At the HISS level, aluminum incorporated on the germanium sublattice in Mn2Ni3Ge (R-3m) (substituted fraction x = 1/4) shows an electronic density of states near the Fermi level (within about 0.4 eV) of 0.296 states/eV per atom, a degree of spin polarisation around E_F of -20.49 %, a net spin magnetisation per cell of 40.27 μ_B and a maximum atom-resolved spin moment of 4.450 μ_B.

According to LDA, cadmium incorporated on the gold sublattice in Mg2AuAg (Fm-3m) (substituted fraction x = 1/16) has an electronic density of states near the Fermi level (within about 0.4 eV) of 0.286 states/eV per atom.

According to HSE06, Heusler-type Mn3Si (remark: doubtful: the cells may be in different spin or electronic states, so their differences needn't come from the stated change) has an electronic density of states near the Fermi level (within about 0.4 eV) of 0.327 states/eV per atom, a degree of spin polarisation around E_F of -86.49 % and a maximum atom-resolved spin moment of 1.335 μ_B. In experiments on it, the ordered moment is 0.19 μB (single crystal, for Mn, single-crystal neutron diffraction).

According to AM05, BaSrScTiO6 (F-43m) has an electronic density of states near the Fermi level (within about 0.4 eV) of 0.610 states/eV per atom.

At the PBEsol level, silver incorporated on the rhodium sublattice in LaRhSn2 (R-3m) (substituted fraction x = 1/8) shows an electronic density of states near the Fermi level (within about 0.4 eV) of 0.491 states/eV per atom.

According to TM, MgSc2InN (P4/mmm) has an electronic density of states near the Fermi level (within about 0.4 eV) of 0.244 states/eV per atom.

According to PBEsol, InAlGaNAs2 (P1) has an electronic density of states near the Fermi level (within about 0.4 eV) of 0.091 states/eV per atom and a ΔH_mix relative to InAl2NAs2 (Cm) and InGa2NAs2 (Cm) of 17.48 meV atom⁻¹.

According to HSE06, Ba2Rh3PdSb4 (P-4m2) has an electronic density of states near the Fermi level (within about 0.4 eV) of 0.466 states/eV per atom.

According to r²SCAN+SOC, a neutral Ca-on-Au antisite in CaAu2In (Fm-3m) (32-atom cell) has an electronic density of states near the Fermi level (within about 0.4 eV) of 0.384 states/eV per atom.

At the r2SCAN level, neutral aluminum on the niobium site in Nb2Cr3Al (R-3m) (24 atoms per supercell) shows an electronic density of states near the Fermi level (within about 0.4 eV) of 0.713 states/eV per atom.

At the HSE06 level, Ga substituting for Pt (next to 3 Pt and 3 Te) in Pt2Te3 (C2/m) (1 in 12) shows an electronic density of states near the Fermi level (within about 0.4 eV) of 0.268 states/eV per atom.

According to TASK, indium incorporated on the aluminum sublattice in ZrNb2Al (P4/mmm) (substituted fraction x = 1/8) has an electronic density of states near the Fermi level (within about 0.4 eV) of 0.834 states/eV per atom.

According to LDA, RuPd5Pt3 (Imm2) (remark: doubtful) has an electronic density of states near the Fermi level (within about 0.4 eV) of 1.618 states/eV per atom and a maximum atom-resolved spin moment of 0.000 μ_B.

According to r2SCAN, a neutral gallium-site vacancy in Sc3GaO (P63/mmc) (30 atoms per supercell) has an electronic density of states near the Fermi level (within about 0.4 eV) of 0.915 states/eV per atom.

At the r²SCAN+SOC level, Ca3YAu4 (Im-3m) shows an electronic density of states near the Fermi level (within about 0.4 eV) of 0.548 states/eV per atom.

At the PBEsol level, a neutral oxygen-site vacancy in Ti5O (C2/c) (36 atoms per supercell) shows an electronic density of states near the Fermi level (within about 0.4 eV) of 0.936 states/eV per atom.